DFT results

* ordered Mg0.5Hg0.5O (R-3m, rhombohedral): DFT (PBEsol) (remark: without LO-TO splitting) highest optical phonon frequency at Γ 669 cm-1
* ordered Cs2.5Rb0.5AuBr2 (C2, monoclinic): DFT (PBEsol) static dielectric constant κ 6.0
* ordered Sc0.2Al0.8N (I-4m2, tetragonal), uniaxial strain ∥ [100]: -0.75%: DFT (LDA) theoretical band gap 2.47 eV [experiment: Sc0.2Al0.8N (wurtzite, P63mc): band gap = 5.4 eV (film, optical absorption)]
* ordered Mo2Si0.25Ge0.75 (P422, tetragonal): DFT (PBEsol) bulk modulus 240 GPa
* Pb2MgSSe2 (Imm2), +1.5% uniaxial strain along [100]: DFT (PBEsol) (remark: doubtful) relative permittivity εr (electronic contribution, averaged over directions) 13.72, direction-averaged n(0) 3.704
* MgPd2Sc3 (P4/mmm, tetragonal), with the lattice vectors of Sc3Pd2Zn: r2SCAN+rVV10 (remark: doubtful: the average over energy may be far from the value at the Fermi level itself, and can even change the other way) DOS within ~0.2 eV of EF 0.580 states/eV per atom
* GaBr2I (P6_3/mmc, hexagonal): DFT (r2SCAN) ΔHf -0.40 eV per atom
* AgLuSSe (R-3m, rhombohedral): DFT (PBEsol) volume 21.6 Å3/atom
* Ga2InBSb4 (Pm, monoclinic): MS-B86bl theoretical band gap 0.00 eV
* GaTaMnC (P-3m1, trigonal): MACE-MPA-0 (machine-learned potential) volume 12.7 Å3/atom
* AlBAs2 (P-4m2, tetragonal): HSE12s theoretical band gap 1.26 eV
* CuGa5O8 (F-43m): MACE-MPA-0 (machine-learned potential) ΔHf -1.79 eV per atom
* Mn3Al2Hf (P4/mmm, tetragonal), +1.8% shear deformation between [100] and [001]: TASK DOS within ~0.2 eV of EF 0.553 states/eV per atom, spin polarization near the Fermi level -40.05 %, maximum local spin moment 3.708 μB
* NbMo5 (P4/mmm): MS-PBEl volume 15.9 Å3/atom
* Pt2TiYCa (I-4m2, tetragonal): DFT (r2SCAN) ab-plane electron-phonon resistivity at 300 K 59.71 μΩ·cm, phonon contribution to the c-axis resistivity at 300 K 53.29 μΩ·cm, electron-phonon coupling constant λ 0.388, electron mean free path at 300 K 3.667 nm
* SnCuZr4C2 (P-6m2, hexagonal): hybrid DFT (HSE06) DOS within ~0.2 eV of EF 0.538 states/eV per atom